DFT results

Within DFT (PBE), tetragonal TiZrSr₂O₆ (I4/m, tetragonal) is found to have a formation energy of -3.2 eV/atom.

tetragonal ordered Hf₀.₅Ti₀.₅S₂ (I4₁/amd, tetragonal) was studied in DFT (PBEsol), where its formation energy equals -1.2 eV/atom.

monoclinic AlInGa₃N₅ (Cm, monoclinic) was studied in DFT (r2SCAN), where its mean electron effective mass equals 0.28 m_e.

CdZnHf2O6 (R3) was studied in DFT (PBEsol), where its static dielectric constant equals 18.

tetragonal NbZrCN (P4mm, tetragonal) ((001) biaxial strain, ε = -1.5%) was studied in DFT (PBE), where its strain normal to the (001) plane equals 0.636 %.

trigonal ZnPbS₂ (P3m1, trigonal) was studied in r2SCAN+rVV10, where its volume equals 26 Å³/atom.

Within DFT (PBE), orthorhombic TaPb₂ScO₆ (Pmm2, orthorhombic) (-1% uniaxial deformation along [001]) is found to have a volume of 14 Å³/atom.

orthorhombic Al₂Ba₃Si₂ (Immm, orthorhombic) ((010) biaxial strain, ε = +2%) was studied in PBE+D3, where its volume equals 32 Å³/atom. In the lab, unstrained Al2Ba3Si2 (Immm) shows a volume of 29.86 Å³/atom (diffraction).